Task: estimate the r2SCAN+U result for La2MgMoO6 in P-1.
Answer: mean atomic volume 13 A^3/atom

Task: estimate the r2SCAN result for ThZnAs₂ in I4/mcm, No. 140.
Answer: mean atomic volume 22 A^3/atom

Q: What does PBE give for Ta4CrSiB2 in I4/mcm (no spin)?
A: The mean atomic volume is 13 A^3/atom.

Q: What does r2SCAN give for KNb₃O₆ in P6̄2m, No. 189?
A: The mean atomic volume is 16 A^3/atom.

Q: What does r2SCAN give for CoZnAl₂ in P4₂/mnm, No. 136?
A: The mean atomic volume is 15 A^3/atom.

Task: estimate the r2SCAN result for Ba₃SnN in P4/mmm, No. 123.
Answer: mean atomic volume 34 A^3/atom

Task: estimate the r2SCAN result for rubidium tetrafluoroaurate(III) in P4/mbm, No. 127.
Answer: mean atomic volume 19 A^3/atom
Experiment gives RbAuF4 (I4/mcm) a volume of 18.86 Å³/atom (diffraction).

Q: What does HSE06+D3 give for NbBr5 in P-1?
A: The mean atomic volume is 30 A^3/atom.
In experiments on it, the volume is 30.28 Å³/atom (215 K, diffraction).